Q: What does PBE+D3(BJ) give for BiSe (#194)?
A: The volume is 26.8 Å³ per atom.
Measurements on BiSe (Fm-3m) find a volume of 26.87 Å³/atom (diffraction).

Q: What does DFT-PBE give for ZrO2 (Pca21) (-1.2% biaxial strain in the (100) plane)?
A: The mean electron mass is 1.27 electron masses.